DFT results

| crystal | symmetry | system | theory | remark | result | expt. |
|---|---|---|---|---|---|---|
| rhombohedral Fe-Co-Ga compound Fe3CoGa | R-3m | - | r2SCAN+rVV10 | - | highest magnetic moment on any atom 2.87 μ_B; net magnetization 1.84 T; magnitude of the spin polarisation of the Fermi-level density of states 48 %; ferromagnetic stabilization energy relative to the lowest competing magnetic order 89 meV per magnetic atom | - |
| tetragonal Mn-Pd compound Mn11Pd21 | P4/mmm | (111)-oriented surface | r²SCAN | - | surface energy per unit area 1.52 J/m2 | - |
| hexagonal Na-Cd-Sn compound Na2CdSn | P63/mmc | - | optB86b-vdW | - | cell volume per atom 27.3 Å^3/atom | volume = 27.25 Å³/atom (diffraction) |
| rhombohedral As4Se2S | R-3m | - | r2SCAN+D4 | - | degree of elongation of the equilibrium particle shape 1; Wulff shape flatness 2.81; percentage of total facet area from the dominant form in the equilibrium morphology 54 %; formation energy E_f of 5 nm NPs -0.009 eV per atom | - |
| Cs2GeSe3 | C2/m | - | HSE06 | - | calculated E_g^dir 2.79 eV; calculated band gap including spin-orbit coupling 2.66 eV | - |
| triclinic yttrium mercury zirconium nitride (Y7HgZr8N16) | P-1 | - | PBEsol | - | formation energy -1.73 eV per atom | - |
| rhombohedral Ca-Zn compound Ca2Zn17 | R-3m | (0001)-oriented surface | r²SCAN | on the CaZn3 side of (0001), C next to Ca, H to Ca and Zn | r2SCAN activation energy for CH4 dissociation from the gas phase 1.692 eV; r²SCAN barrier height ΔE‡ for dissociating adsorbed CH4 1.87 eV; CH4 dissociation TS energy (r2SCAN) 1.69 eV | - |
| Sb3TeS2 | P-3m1 | - | r2SCAN+D4 | - | cell volume per atom 27.9 Å^3/atom | - |
| SrCd3O4 | Cmmm | (010) surface | r²SCAN | - | surface energy per unit area 0.67 J/m2 | - |
| monoclinic lead mercury iodide (PbHg2I6) | C2/c | (100)-oriented surface | band alignment in G0W0 (on r2SCAN's bands) | - | E_vac − E_VBM at the G0W0 level 7.31 eV; electron affinity χ of the lowest-energy surface from G_0W_0 4.32 eV | - |
| ThPtAl4 | Cmcm | - | r²SCAN | - | G 67 GPa; elastic modulus 166 GPa | - |
| Nd5Pt2Bi | I4/mcm | - | r²SCAN | - | cell volume per atom 28.7 Å^3/atom | - |
| monoclinic Ba12Sr4MnTi15O48 | Cm | - | r2SCANh | the magnetic order is undecided | magnetization M 0.04 Bohr magnetons per atom | - |
| Tl3Te2 | P-3m1 | - | r²SCAN | - | density 7.83 g/cm3; formation energy with respect to competing phases 56 meV/atom; E_coh per atom 2.44 eV per atom; total density of states (TDOS) at E_F 0.46 per eV per atom | - |
| cubic Sc-Ag-Ga compound ScAg2Ga | Fm-3m | - | r²SCAN | - | degree of elongation of the equilibrium particle shape 1; Wulff shape flatness 1; ⟨γ⟩_Wulff 1.12 J/m2; formation energy E_f of 5 nm NPs -0.134 eV per atom; sphericity of the Wulff shape 0.95 | - |
| stibioclaudetite (SbAsO3) | P21/c | - | the RPA on parting layers (on PBEsol's orbitals, with r2SCAN+rVV10's spacing and relaxation) | - | E_exf (RPA) 17.2 meV/Å^2 | - |